Computed values

DFT-r2SCAN gives CoNbP (P-62m) a lattice parameter a of 6.032 Å, a c of 3.632 Å, a density of 7.959 g/cm³ and a mean nearest-neighbour (NN) spacing of 2.346 Å.
When NiMnLa2O6 (P21/c) is measured, the saturation moment per atom is 0.424 μB (polycrystal, magnetisation at 5 K and 5 T). DFT-r2SCAN gives rhombohedral NiMnLa₂O₆ a net spin moment of 0.50 μB/atom.
DFT-PBEsol gives MgPd2Sb (Fm-3m) a K_0 of 123 GPa.
vdW-DF3-opt1 predicts that AuSbAs₂ (I-42d) has an electronic DOS in a window of about ±0.2 eV centered on the Fermi energy of 0.241 states/eV per atom.
DFT-HSE06 predicts that zinc tungstate (P2/c) (-2% uniaxial strain along [010]) has a first-shell O bond distance (max.) of 2.124 Å and a strain averaged over the two transverse directions of 0.564 %.
DFT-PBEsol gives Zn₃RuCd₂ (R-3m) an electronic DOS in a window of about ±0.4 eV centered on the Fermi energy of 0.389 states/eV per atom and a highest Γ-point phonon frequency of the simulation cell of 302.8 1/cm.
r²SCAN0 predicts that Ir2P2TeS (P21) has an alloy formation enthalpy from the P213 parent compounds IrPTe and IrPS of 97.87 meV per atom.
MS-B86bl gives Hf2InN (P63/mmc) (+3% biaxial strain in the (11-20) plane) an electronic DOS in a window of about ±0.2 eV centered on the Fermi energy of 0.364 states/eV per atom, a total energy per atom referenced to zero strain of 26.16 meV per atom and an average in-plane normal stress (+ tensile, − compressive) of 8.229 GPa.
PET-OMat-S (machine-learned potential) predicts that Ni2CuGa3 (P-3m1) has a G_H of 30.02 GPa, a modulus of elasticity (Hill average) of 83.76 GPa, an elastic constant C11 of 199.4 GPa, an elastic constant C12 of 111.4 GPa, an elastic constant C13 of 89.74 GPa and an elastic constant C33 of 217.9 GPa.
As measured, Sb (R-3m) has a volume of 29.99 Å³/atom (78 K, diffraction). PET-OMat-S (machine-learned potential) predicts that antimony (I4/mmm) (remark: doubtful: it relaxed to a cell whose proportions differ from the given one's by over 8%) has a cell volume per atom of 27.7 A^3/atom.
SCAN+rVV10 gives Li2BaTe2 (I4/mmm) (remark: doubtful) an electron effective mass of 0.42 m_e.
PET-MAD-S 1.6 (machine-learned potential) predicts that In2Al5Sb7 (R3m) has a cell volume per atom of 31.0 A^3/atom.
DFT-r2SCAN predicts that PbPdLa (P6₃mc) has an electronic DOS in a window of about ±0.2 eV centered on the Fermi energy of 0.578 states/eV per atom.
rev-vdW-DF2 predicts that ScAgTe2 (P-4m2) has a relative energy E_rel (reference: P-3m1 structure) of 66.60 meV per atom.
DFT-r2SCAN predicts that NiLaGe (I4₁md) (on the lattice of LaIrGe) has a mean nearest-neighbour (NN) spacing of 2.663 Å and an avg. NN distance at the Ni site (3 neighbors) of 2.450 Å.
MACE-MPA-0 (machine-learned potential) gives Ge7Si3 (R3m) (+2.4% biaxial strain in the (11-20) plane) a lowest Γ-point phonon frequency excluding acoustic modes (imaginary reported as negative) of 50.62 1/cm.